Simulation summary

crystal; space group; system; functional; remark; result; experiment
tin niobate(001); C2/c, No. 15; slab thickness = 11.1 Å; rev-vdW-DF2; -; VBM depth below vacuum 6.94 eV; -
Ti3VC2P2; P3m1, No. 156; neutral vanadium-on-Ti antisite (site 3 of 3), 32-atom cell, chemical potentials of the pure elements; PET-MAD-S 1.6 (machine-learned potential); -; formation energy 0.94 eV; -
RbLi2F3; Immm; (100) surface, 5.8 Å film; HSE06; -; "average nearest-neighbor distance 2.022 angstrom; slab thickness d between the centres of the outermost atoms 4.000 angstrom; shortest interatomic distance 1.796 angstrom"; -
UAs; Pm-3m; -; MACE-MPA-0 (machine-learned potential); -; volume 21.3 A^3/atom; UAs (Fm-3m): volume = 23.96 Å³/atom (diffraction)
Mg2CuAs2O8; P-1, No. 2; -; PBEsol; -; ΔHf -1.70 eV/atom; -
UIrGa5; P4/mmm, No. 123; neutral Ir vacancy defect, 28-atom cell, chemical potentials of the pure elements; r2SCAN; doubtful: it includes the strain energy of another functional's geometry; formation energy 2.43 eV; -
Nd2CN2O2(10-11); P-3m1, No. 164; slab thickness = 6.2 Å; PBEsol; -; surface energy γ 1.12 J/m^2; -
Co5NiGa6(010); Cmmm, No. 65; slab thickness = 6.0 Å; WC; -; total magnetic moment per atom 0.00 μB per atom; -
Hf3RhCu2Al3; P31m, No. 157; Ru at the Rh position, site fraction 1/6; PET-OMat-S (machine-learned potential); -; substitutional energy 0.78 eV; -
SbAsO3; -; neutral As-on-Sb antisite in a sheet, supercell of 30 atoms; HSE06; -; "calculated largest Eg near the Fermi energy 5.299 eV; calculated E_LUMO − E_HOMO 5.299 eV"; -
Y4Zn3Sn; R-3m, No. 166; Cd at the Sn position, 25% Cd substitution; WC; -; density of states N(E) averaged over approximately EF ± 0.4 eV 0.762 states/eV per atom; -
Ni2ZnAl2; P4/mbm, No. 127; neutral Ni-on-Zn antisite, supercell of 30 atoms; r2SCAN; -; density of states N(E) averaged over approximately EF ± 0.4 eV 0.312 states/eV per atom; -
BaNi3P2(100); C2/m, No. 12; slab thickness = 6.6 Å; HSE06; -; calculated E_gap 0.00 eV; -
ThSe; Pm-3m; (110) surface, 20.4 Å film; HSE06; doubtful: it includes the strain energy of another functional's geometry; surface energy γ 1.15 J/m^2; -
Ba3Lu2O6; I4/mmm, No. 139; -; r2SCAN; -; volume 18.0 A^3/atom; -
magnesium pyrovanadate(110); C2/m, No. 12; slab thickness = 5.0 Å; r²SCAN+D3(BJ); -; surface energy γ 0.81 J/m^2; -
ordered Sn0.8Ge0.2Se(110); I4, No. 79; slab thickness = 13.1 Å; PBEsol; -; surface energy γ 0.29 J/m^2; -
CoPdZn6; P4/mmm, No. 123; neutral Co vacancy defect, 32-atom cell, chemical potentials of the pure elements; HSE06; doubtful: it includes the strain energy of another functional's geometry; formation energy -0.56 eV; -
vanadium pentoxide; Cc, No. 9; neutral He interstitial defect, supercell of 28 atoms; r2SCAN; doubtful: the cells may differ in a second way, such as a distortion that only some of them made, so their differences needn't come from the stated change; max. displacement of host atoms 0.422 angstrom; -
Sn2BiSbS5; Cm; -; r2SCAN; -; volume 26.6 A^3/atom; -
ScVFe4; F-43m; Ta substituting for Sc, 1 in 4; mBEEF; doubtful: it includes the strain energy of another functional's geometry; substitutional energy 0.65 eV; -
MgCd2SeTe2; P3m1; neutral Te vacancy (site 1 of 4), 36-atom cell; r²SCAN50; -; "calculated largest Eg near the Fermi energy 3.273 eV; calculated E_LUMO − E_HOMO 3.273 eV"; -
RhIrPt2; F222, No. 22; -; SCAN+rVV10; -; volume 14.1 A^3/atom; -
ZrPtS3Se; P3m1; -; r²SCANh; -; "calculated largest Eg near the Fermi energy 0.960 eV; calculated E_LUMO − E_HOMO 0.960 eV"; -